{"formula": "SrAu2SiSSe3", "sg": "P1", "xc": "MACE-MPA-0 (machine-learned potential)", "lowest optical phonon frequency at Γ (imaginary shown as negative) [cm-1]": 28.99}
{"formula": "TiW2CN2", "sg": "Cm", "xc": "r2SCAN", "average volume per atom [Å^3/atom]": 10.0}
{"formula": "HfWSi", "sg": "Pnma", "xc": "r2SCAN+SOC", "E_f [eV per atom]": -0.65}
{"formula": "Y6MoO12", "sg": "R-3", "case": "+3% uniaxial strain along [11-20], other dimensions held", "xc": "PET-MAD-S 1.6 (machine-learned potential)", "E_strain [meV atom⁻¹]": 7.950, "uniaxial tensile stress (negative in compression) [GPa]": 6.065}
{"formula": "cubic perovskite SrNbO3", "sg": "Pm-3m", "xc": "HSE06", "calculated VBM–CBM gap [eV]": 0.00}
{"formula": "monoclinic Ga₂S₃", "case": "(001) biaxial strain, ε = +1.2%", "xc": "PBEsol", "remark": "without LO-TO splitting", "highest-frequency Γ mode without LO–TO splitting [cm-1]": 391, "experiment": "unstrained Ga2S3 (Cc): highest zone-centre phonon = 411 cm⁻¹ (powder, infrared spectroscopy)"}
{"formula": "CdBe₃Se₃Te", "sg": "R3m", "xc": "PBEsol+U", "average volume per atom [Å^3/atom]": 20.8}
{"formula": "Ba₂BN₂H", "sg": "R3̄m", "xc": "PBEsol", "elastic Debye temperature θD [K]": 187.9}
{"formula": "InB3N4", "sg": "P-43m", "case": "+2% biaxial strain in the (111) plane, other dimensions held", "xc": "HSE06+BSE", "real part of the complex refractive index at 589 nm with excitonic effects": 2.413}
{"formula": "Sb3Se2", "sg": "R-3m", "case": "-1.2% biaxial strain in the (0001) plane", "xc": "LDA", "density of states within about 0.2 eV of the Fermi energy [states/eV per atom]": 0.585, "E_strain [meV atom⁻¹]": 1.059, "average of the two in-plane principal stresses (tension taken as positive) [GPa]": -0.732}
{"formula": "LaAu₂Sn₂", "sg": "P2₁/m", "xc": "HSE06", "calculated VBM–CBM gap [eV]": 0.00}
{"formula": "Cu3Ni", "sg": "Pmm2", "case": "on the lattice of Cu3Al", "xc": "PBEsol", "electrical resistivity at 300 K [micro-ohm cm]": 4.6, "experiment": "unstrained Cu0.75Ni0.25 (alloy, Fm-3m): resistivity = 30.6 μΩ cm (polycrystal, 293 K, annealed, nominal composition)"}
{"formula": "CsIn₄I₅", "sg": "I4/m", "xc": "HSE06", "calculated lowest direct bandgap [eV]": 2.518, "hole conductivity effective mass (directional harmonic mean) [mₑ]": 0.651}
{"formula": "Rb₂YGaBr₆", "sg": "R3̄", "case": "cell parameters taken from Rb₂ScGaBr₆", "xc": "HSE06", "remark": "without LO-TO splitting", "highest-frequency Γ mode without LO–TO splitting [cm-1]": 190}
{"formula": "CuCrO2", "sg": "Cmcm", "case": "+3% uniaxial strain along [100], other dimensions held", "xc": "PBEsol+DMFT", "largest paramagnetic-state d-shell local moment at long times [Bohr magnetons]": 2.910, "largest instantaneous d-shell magnetic moment [Bohr magnetons]": 3.055}
{"formula": "ZnSiAs₂", "sg": "R3m", "xc": "PBEsol", "remark": "without LO-TO splitting", "highest-frequency Γ mode without LO–TO splitting [cm-1]": 426}
{"formula": "Nb₂Ru", "sg": "P3̄m1", "case": "at a pressure of 8 GPa", "xc": "r2SCAN", "remark": "without LO-TO splitting", "highest-frequency Γ mode without LO–TO splitting [cm-1]": 260}
{"formula": "BaZn2AgGe", "sg": "I4mm", "case": "on the lattice of BaMg2AgGe", "xc": "vdW-DF-C09", "density of states within about 0.2 eV of the Fermi energy [states/eV per atom]": 0.422}
{"formula": "Cd₂ZrN₂", "sg": "P3̄m1", "xc": "PBEsol", "remark": "doubtful: the cell is unstable against strain in DFT", "elastic stiffness constant C11 [GPa]": 278.4, "elastic stiffness constant C12 [GPa]": 88.78, "elastic stiffness constant C13 [GPa]": 70.23, "elastic stiffness constant C33 [GPa]": 226.1, "elastic stiffness constant C44 [GPa]": -24.67}
{"formula": "Fe₂Rh", "sg": "Fd3̄m", "xc": "r2SCAN", "density of states within about 0.2 eV of the Fermi energy [states/eV per atom]": 1.029, "degree of spin polarisation around EF [%]": -74.89, "maximum local spin moment [Bohr magnetons]": 2.946}
{"formula": "Ca3Sc4O9", "sg": "R-3", "xc": "PBEsol", "average volume per atom [Å^3/atom]": 12.8}
{"formula": "D022 TaPd₃", "sg": "I4/mmm", "case": "uniaxial [100] strain of +2.4%", "xc": "EAM (force field)", "E_strain [meV atom⁻¹]": -2.845, "uniaxial tensile stress (negative in compression) [GPa]": -2.263}
{"formula": "Mg₃CdSe₄", "sg": "Cm", "xc": "r2SCAN", "average volume per atom [Å^3/atom]": 26.9}
{"formula": "tetragonal BaMoO₄", "case": "(001) biaxial strain, ε = +0.75%", "xc": "PBEsol", "calculated VBM–CBM gap [eV]": 4.03, "experiment": "unstrained BaMoO4 (scheelite, I41/a): optical gap = 4.47 eV (powder, ball-milled 30 min at 850 rpm, crystallite size 27 nm, UV-Vis absorption)"}
{"formula": "ZrTa3Ga2", "sg": "Fmm2", "xc": "PBEsol", "lowest optical phonon frequency at Γ (imaginary shown as negative) [cm-1]": 91.34, "λe-ph": 0.405, "300 K electron mean free path [nm]": 4.676}
{"formula": "Lu₄C₂SSe", "sg": "P6̄m2", "case": "cell parameters taken from Sc₄C₂SSe", "xc": "PBEsol", "electrical resistivity at 300 K [micro-ohm cm]": 27.9}
{"formula": "rutile GeO₂", "sg": "P4₂/mnm", "case": "uniaxial [110] strain of +2%", "xc": "HSE06", "calculated VBM–CBM gap [eV]": 3.65, "experiment": "unstrained GeO2 (rutile, P42/mnm): band gap = 4.68 eV"}
{"formula": "KCsS", "sg": "P6₃/mmc", "xc": "r2SCAN", "average volume per atom [Å^3/atom]": 35.1}
{"formula": "PtRh₄Au₄", "sg": "I4/mmm", "xc": "LDA", "remark": "doubtful: it includes the strain energy of another functional's geometry", "alloy formation enthalpy from the I4/mmm parent compounds Pt₅Au₄ and Rh₅Au₄ [meV atom⁻¹]": 11.35}
{"formula": "Mg2SeTe", "sg": "R-3m", "case": "-0.8% biaxial strain in the (0001) plane", "xc": "HSEsol", "calculated lowest direct bandgap [eV]": 2.042}
{"formula": "W₂InSi₃", "sg": "P4mm", "xc": "PBEsol", "density of states within about 0.2 eV of the Fermi energy [states/eV per atom]": 0.384, "VRH shear modulus G [GPa]": 125.4, "Young's modulus E in the Hill approximation [GPa]": 305.9, "elastic stiffness constant C11 [GPa]": 297.6, "elastic stiffness constant C12 [GPa]": 167.6, "elastic stiffness constant C13 [GPa]": 108.3}
{"formula": "PbSi₃CGe₃", "sg": "Amm2", "case": "ε_biax = +2.25% in the (010) plane, all other strains zero", "xc": "r2SCAN", "lowest optical phonon frequency at Γ (imaginary shown as negative) [cm-1]": 50.17}